formula; symmetry; case; measured; method; remark; result
SnSiO4; C2, no. 5; +1.5% uniaxial strain along [010]; -; MACE-MPA-0 (machine-learned potential); -; "strain energy 0.498 meV per atom; applied uniaxial stress (σ > 0 for tension) 0.583 GPa"
δ-TiN; -; -; volume = 9.49 Å³/atom (diffraction); SCAN; -; mean atomic volume 9.5 Å³/atom
MgCoAu; Amm2, no. 38; -; -; EAM (force field); doubtful: it relaxed to a cell whose proportions differ from the given one's by over 8%; "Voigt–Reuss–Hill shear modulus 26.14 GPa; aggregate Young's modulus Y (VRH) 73.22 GPa"
FePd; R-3m; -; FePd (P4/mmm): ordered moment = 2.9 μB (for Fe, neutron diffraction); PBEsol; -; "D(E) averaged from about 0.2 eV below to about 0.2 eV above E_F 0.928 states/eV per atom; ⟨v_F⟩ 3.684 10⁵ m/s; spin polarization near the Fermi level -68.73 %; maximum local spin moment 2.978 μB"
Si5C2Ge2Sn; R3m, no. 160; -; -; PET-MAD-S 1.6 (machine-learned potential); -; E_f 0.46 eV/atom
Ba2ZrPbO6; P4/mmm; -; -; rSCAN; doubtful; harmonic average of the effective mass of holes over crystal directions 0.586 m0
Ni3Fe; R-3m, no. 166; at 3 GPa; Ni3Fe (phase not stated) at ambient pressure: ordered moment = 2.97 μB (for Fe, ordered alloy, order about 0.9 assumed, neutron diffraction); WC; -; "D(E) averaged from about 0.2 eV below to about 0.2 eV above E_F 1.151 states/eV per atom; ⟨v_F⟩ 2.793 10⁵ m/s; spin polarization near the Fermi level -67.44 %; maximum local spin moment 2.463 μB"
Zn4SSeTe2; P3m1, no. 156; -; -; MACE-MPA-0 (machine-learned potential); -; E_f -0.58 eV/atom